Calculated properties

With revTPSS, we obtain for Ba2HgS5 (space group Pnma) a unit-cell edge length a of 12.189 Å, a unit cell dimension b of 8.688 Å and a c lattice constant of 8.417 Å. In the lab, it shows a = 12.19, b = 8.677, c = 8.371 Å (293 K, diffraction, on the paper's own axes).

Calculations on CaI2 (space group P-3m1) (geometry optimized at the r²SCAN+rVV10 level) with G0W0 from HSE06 yield a calculated energy band gap of 6.12 eV. Experimentally, it has a band gap of 6.0 eV.

With BEEF-vdW, we obtain for TeTl2 (space group C2/c) a calculated smallest direct gap of 0.83 eV.

With BLYP, we obtain for wittichenite (BiCu3S3) a highest vibrational frequency at Γ including longitudinal-transverse optical splitting of 304 cm^-1.

Calculations on BiP2S7Tl2 (space group C2/c) with SCAN yield a calculated energy band gap of 2.30 eV.

Calculations on Ge3Lu5 (space group P63/mcm) with rev-vdW-DF2 yield a unit-cell edge length a of 8.233 Å and a c lattice constant of 6.159 Å. In experiments on it, a = 8.24, c = 6.17 Å (hexagonal).

With vdW-DF2, we obtain for C15 LaRu2 (space group Fd-3m) a magnetization M of 0.00 μ_B/atom.

Calculations on Rb(H2SeO3)(HSeO3) (space group P212121) (on the r2SCAN structure) with HSE06 yield a calculated energy band gap of 5.62 eV. In the lab, Rb(H2SeO3)(HSeO3) (P212121) shows an optical gap of 4.84 eV (single crystal, 293 K, optical absorption edge).

With MS2, we obtain for α-PtTi an E_form of -0.97 eV atom⁻¹.

With PBEsol, we obtain for Cs2Ba3(P2O7)2 (space group P212121) an E_form of -2.71 eV atom⁻¹.

With r2SCAN, we obtain for rock-salt LaSb an atomic volume of 35.4 Å^3/atom. Experimentally, it has a volume of 34.17 Å³/atom (diffraction).

With HSE06, we obtain for rock-salt SrTe (space group Fm-3m) a unit-cell edge length a of 6.699 Å. As measured, SrTe (Fm-3m) has a = 6.65 Å (rock salt).

Calculations on As2Br3Cd4 (space group Pa-3) (geometry optimized at the r²SCAN+rVV10 level) with r2SCANh yield a calculated smallest direct gap of 1.98 eV.

Calculations on kosmochlor (CrNaO6Si2) with PBE0 yield a unit-cell edge length a of 9.600 Å, a unit cell dimension b of 8.717 Å, a c lattice constant of 5.287 Å and a β of 107.85 deg. Experiment gives CrNaO6Si2 (C2/c) a = 9.567, b = 8.695, c = 5.263 Å (10 K, neutron powder diffraction, on the paper's own axes).

Calculations on P12PrRu4 (space group Im-3) with B3LYP yield a modulus of elasticity in shear (isotropic) of 105 GPa, an E (polycrystalline average) of 259 GPa, a Poisson's ratio (polycrystalline average) of 0.227, an elastic modulus C11 of 290 GPa, an elastic modulus C12 of 92.3 GPa and an elastic modulus C13 of 92.3 GPa.

Calculations on zircon-type O4PTm with rVV10 yield a unit-cell edge length a of 6.865 Å and a c lattice constant of 6.043 Å. In the lab, it shows a = 6.829, c = 5.98 Å (diffraction).